Compound; Space group; Case; measured; Functional; Remark; Result
HoPo; I4/mmm; +3% biaxial strain in the (001) plane; -; LDA; -; "density of states within about 0.4 eV of the Fermi energy 5.040 states/eV per atom; maximum site-projected spin moment 3.297 Bohr magnetons"
trigonal AlGa5N5As; P3m1, #156; -; -; r2SCAN; doubtful: the k-mesh, or the interpolation on it, may be too coarse; density of states within about 0.4 eV of the Fermi energy 0.079 states/eV per atom
BaAgNiAl5; C2/m; -1.5% uniaxial strain along [010]; -; r2SCAN; -; "density of states within about 0.4 eV of the Fermi energy 0.302 states/eV per atom; E_strain 1.612 meV atom⁻¹; stress along the uniaxial loading direction (positive for tension) -1.762 GPa"
orthorhombic Sn13C; Imm2, #44; -; -; EV93; -; density of states within about 0.4 eV of the Fermi energy 0.166 states/eV per atom
orthorhombic NbMoWReSe8; Pmm2, #25; -; -; HSEsol+SOC; -; density of states within about 0.4 eV of the Fermi energy 0.281 states/eV per atom
CuAu-I-type PtMn; -; +3% biaxial strain in the (100) plane, other dimensions held; -; MS-PBEl; doubtful: the run may have ended in a false, metastable or unconverged electronic or spin state; density of states within about 0.4 eV of the Fermi energy 0.425 states/eV per atom
tetragonal CuSn2Zn3O6; P4mm, #99; -; -; r²SCAN+rVV10; -; "density of states within about 0.4 eV of the Fermi energy 0.092 states/eV per atom; degree of spin polarisation around EF -13.68 %; maximum site-projected spin moment 0.161 Bohr magnetons"
monoclinic Mo2S2SeTe; P21/m, #11; -; -; LDA; -; density of states within about 0.4 eV of the Fermi energy 0.317 states/eV per atom
orthorhombic Ti6RhCu; Pmmm, #47; -; -; r2SCAN; -; "density of states within about 0.4 eV of the Fermi energy 1.085 states/eV per atom; energy relative to the ordered I4/mmm structure 11.74 meV atom⁻¹"
trigonal SnPt3Se8; P-3m1, #164; -; -; HSE06+D3(BJ); -; density of states within about 0.4 eV of the Fermi energy 0.072 states/eV per atom
hexagonal Sr4PdCuZn2; P-6, #174; -; -; vdW-DF3-opt2; doubtful; density of states within about 0.4 eV of the Fermi energy 0.711 states/eV per atom
orthorhombic CrPt; Pmma, #51; -3% biaxial strain in the (001) plane; unstrained CrPt (CuAuI type, P4/mmm): ordered moment 2.24 μB (for Cr, 300 K, atomically ordered); PBEsol+SOC; -; "density of states within about 0.4 eV of the Fermi energy 0.968 states/eV per atom; maximum site-projected spin moment 1.873 Bohr magnetons; maximum magnitude of the site-projected orbital moment 0.059 Bohr magnetons"
trigonal In3AsSb2; P-3m1, #164; -; -; HSE06; -; density of states within about 0.4 eV of the Fermi energy 0.428 states/eV per atom
cubic Ag3AsO4; P-43n, #218; at 8 GPa; -; SG4; -; density of states within about 0.4 eV of the Fermi energy 0.304 states/eV per atom
monoclinic NbVB2; P21/m, #11; P21/m order with 40% unlike pairs; -; r2SCAN; -; "density of states within about 0.4 eV of the Fermi energy 0.283 states/eV per atom; energy relative to the ordered Amm2 structure 6.265 meV atom⁻¹"
orthorhombic CoNiSi2; Pmn21, #31; -; -; PBEsol; -; density of states within about 0.4 eV of the Fermi energy 0.421 states/eV per atom
fct PtFe; -; -; ordered moment 2.8 μB (for Fe, by neutron diffraction, on a bulk sample); OFR2; not the ground state; "density of states within about 0.4 eV of the Fermi energy 1.068 states/eV per atom; maximum site-projected spin moment 3.046 Bohr magnetons"
MgPt2Ni; P4/mmm; spins alternating (001) planes; -; r2SCAN; -; "density of states within about 0.4 eV of the Fermi energy 0.725 states/eV per atom; maximum site-projected spin moment 0.874 Bohr magnetons"
cubic NaRhAs; P213, #198; on the lattice of SrRhAs; -; PBEsol; -; density of states within about 0.4 eV of the Fermi energy 0.600 states/eV per atom
V2PdAuS4; P312; +1% uniaxial strain along [0001]; -; r2SCAN; -; "density of states within about 0.4 eV of the Fermi energy 0.458 states/eV per atom; E_strain 1.853 meV atom⁻¹; stress along the uniaxial loading direction (positive for tension) 3.551 GPa"
Ti5Mo3; P4/mmm; -; -; r²SCAN+rVV10; -; density of states within about 0.4 eV of the Fermi energy 1.410 states/eV per atom
HfRhPb; Pnma; on the lattice of HfRhGe; -; PBEsol; -; "density of states within about 0.4 eV of the Fermi energy 0.462 states/eV per atom; Hill-averaged shear modulus GH 69.21 GPa; Hill Young's modulus EH 192.7 GPa; Poisson's ratio νH in the Hill approximation 0.392; polycrystalline longitudinal sound velocity 4.817 km s⁻¹; vt (polycrystal) 2.029 km s⁻¹"
tetragonal NiPdAuZn3; I4/mmm, #139; +0.75% biaxial strain in the (110) plane; -; r2SCAN; -; "density of states within about 0.4 eV of the Fermi energy 0.307 states/eV per atom; E_strain 0.744 meV atom⁻¹; mean in-plane stress (negative in compression) 1.319 GPa"
Zr2WReS8; Pmm2; +4.5% shear strain between [100] and [001]; -; rev-vdW-DF2; -; "density of states within about 0.4 eV of the Fermi energy 0.428 states/eV per atom; E_strain 5.187 meV atom⁻¹; τ 1.904 GPa"